Calculated properties

When an atomically thin sheet of ScSbSeSTe (+2% in-plane biaxial strain) is calculated with PET-OMAD-S (machine-learned potential), the energy relative to the unstrained cell is 5.768 meV/atom and the mean in-plane stress, positive in tension is 1.641 N/m.
We ran PW91 on akimotoite (MgSiO3) and found that its volume is 9.1 Å³/atom. In experiments on it, the volume is 8.75 Å³/atom (diffraction).
When ordered Zr0.5Ti0.5S2 [R-3m] is calculated with r2SCAN+rVV10, the density of states within about 0.2 eV of the Fermi level is 0.364 states/eV per atom.
When CaMg4Sc [F-43m] (on the lattice of CaMg4Y) is calculated with GGA-PBEsol, the mean distance to the nearest neighbour is 3.193 Å and the mean distance from the Sc site to its 16 nearest neighbours is 3.593 Å.
When AlB5P6 [Cm] is calculated with GGA-PBE, the shortest distance from P to its first shell of neighbours is 1.952 Å and the longest distance from P to its first shell of neighbours is 2.257 Å.
We ran GGA-PBEsol on PbZnSeTe [P3m1] and found that its hole mass (harmonic mean over directions) is 0.354 m_e.
When Ge2HfN4 [Cc] is calculated with GGA-PBEsol, the elastic Debye temperature is 503.3 K.
We ran GW (G0W0@PBE) on layered LiCoO2 [R-3m] and found that its calculated smallest direct gap is 2.073 eV.
When MgW [Cmmm] (under biaxial strain of -3% in the (010) plane) is calculated with PET-OMat-S (machine-learned potential), the volume is 16.4 Å³/atom. When unstrained MgW (P2/c) is measured, the volume is 32.58 Å³/atom (diffraction).
We ran PET-OMat-S (machine-learned potential) on Pb3Se2Te [C2/c] and found that its volume is 31.8 Å³/atom.
We ran LDA on Sr2TiMnO6 [Fm-3m] (remark: not the ground state; doubtful) and found that its hole mass (harmonic mean over directions) is 2.704 m_e.
We ran revPBE on HfSnO4 [P4/mmm] and found that its calculated band gap is 0.98 eV.
When Ge3Si [P-6m2] (-1.5% uniaxial strain along [0001]) is calculated with r²SCAN, the mean transverse strain is 0.199 %.
When ordered Sn0.75Si0.25C [P-43m] (under biaxial strain of +1.5% in the (001) plane) is calculated with GGA-PBE, the energy relative to the unstrained cell is 4.849 meV/atom and the mean in-plane stress, positive in tension is 3.535 GPa.
We ran GGA-PBE on CsPbClI2 [P4/mmm] and found that its formation energy is -1.27 eV/atom.
When GdFe4Ga8 [I4/mmm] is calculated with PBE+U, the largest spin moment on one atom is 6.960 μB.
When InCuO [Cmme] (at 5 GPa) is calculated with GGA-PBEsol, the longest distance from In to its first shell of neighbours is 2.292 Å and the change in volume is -13.29 %.
When LaH2Cl [P6/mmm] is calculated with PET-OMAD-S (machine-learned potential), the volume is 20.1 Å³/atom.
When BaHg2Si2Se7 [Pc] (+3% equibiaxial strain in (001), other strain components zero) is calculated with GGA-PBEsol, the mean electron effective mass is 0.32 m_e.
When InScO3 [R32] is calculated with SevenNet-l3i5 (machine-learned potential) (remark: without LO-TO splitting), the highest zone-center phonon frequency is 588 cm-1.
When fcc Pd (under biaxial strain of -1% in the (001) plane) is calculated with LDA, the volume is 14.1 Å³/atom. Experimentally, unstrained Pd (Fm-3m) has a volume of 14.75 Å³/atom (diffraction).
When ordered GaP0.875As0.125 [F-43m] (under biaxial strain of +2.25% in the (111) plane) is calculated with LDA, the calculated smallest direct gap is 0.752 eV.
When Sn2Pb3Si3 [P3m1] is calculated with LDA, the formation energy is 0.25 eV/atom.
We ran r²SCAN on perovskite-type RbNbO3 [Amm2] (-2.4% strain applied along the [001] axis) and found that its calculated band gap is 2.42 eV.
We ran GGA-PBE on ordered PbZr0.5Hf0.5O3 [P4mm] (under biaxial strain of -0.5% in the (001) plane) and found that its mean electron effective mass is 0.33 m_e.
When Ba2CaCl6 [I4/mmm] is calculated with GGA-PBE (remark: without LO-TO splitting), the highest zone-center phonon frequency is 317 cm-1.
We ran LDA on ordered W0.5Mo0.5O3 [P4/mmm] (remark: doubtful) and found that its density of states within about 0.2 eV of the Fermi level is 0.103 states/eV per atom.
We ran optB88-vdW on rock-salt KCl [Fm-3m] (at 2 GPa) and found that its volume is 28.5 Å³/atom. When KCl (Fm-3m) at ambient pressure is measured, the volume is 31.08 Å³/atom (298 K, diffraction).
When CdZnTe2 [P3m1] is calculated with PBEsol+D3, the hole mass (harmonic mean over directions) is 0.213 m_e.
When ErS [F-43m] (under biaxial strain of -1.5% in the (001) plane) is calculated with PET-OMat-S (machine-learned potential), the volume is 27.5 Å³/atom. As measured, unstrained ErS (Fm-3m) has a volume of 20.15 Å³/atom (diffraction).
We ran LDA on LaIrGe3 [I4mm] and found that its density of states within about 0.2 eV of the Fermi level is 0.292 states/eV per atom.
When In4GaAlN6 [Cm] (+1% uniaxial strain along [001]) is calculated with GFN1-xTB (tight binding), the energy relative to the unstrained cell is 0.376 meV/atom and the uniaxial stress, positive in tension is 0.762 GPa.